Calculated properties

According to HISS, monoclinic thulium sesquioxide (remark: 4f levels left out) has a calculated bandgap energy Eg from HISS of 6.65 eV and a calculated smallest vertical gap relative to the band gap Eg, both from HISS of 0.19 eV. In experiments on Tm2O3 (Ia-3), the band gap is 5.4 eV.

At the HISS level, LuTe2Tl (space group P63/mmc) shows a calculated bandgap energy Eg from HISS of 0.84 eV and a calculated smallest vertical gap relative to the band gap Eg, both from HISS of 1.78 eV.

At the HISS level, CaFrI3 (space group Pnma) shows a calculated bandgap energy Eg from HISS of 5.29 eV and a calculated smallest vertical gap relative to the band gap Eg, both from HISS of 0.01 eV.

According to HISS, AgF2K (space group I41/amd) has a calculated bandgap energy Eg from HISS of 4.30 eV and a calculated smallest vertical gap relative to the band gap Eg, both from HISS of 0.52 eV.

According to HISS, Si3As2P (space group Amm2) has a calculated bandgap energy Eg from HISS of 2.28 eV and a calculated smallest vertical gap relative to the band gap Eg, both from HISS of 0.09 eV.

At the HISS level, rock-salt stannous telluride (space group Fm-3m) shows a calculated bandgap energy Eg from HISS of 0.26 eV and a calculated smallest vertical gap relative to the band gap Eg, both from HISS of 0.00 eV. As measured, it has a band gap of 0.18 eV (rock salt).

At the HISS level, Li7NOTe (space group Ima2) shows a calculated bandgap energy Eg from HISS of 4.25 eV and a calculated smallest vertical gap relative to the band gap Eg, both from HISS of 0.11 eV.

At the HISS level, strontiofluorite (strontium difluoride) shows a calculated bandgap energy Eg from HISS of 10.23 eV and a calculated smallest vertical gap relative to the band gap Eg, both from HISS of 0.09 eV.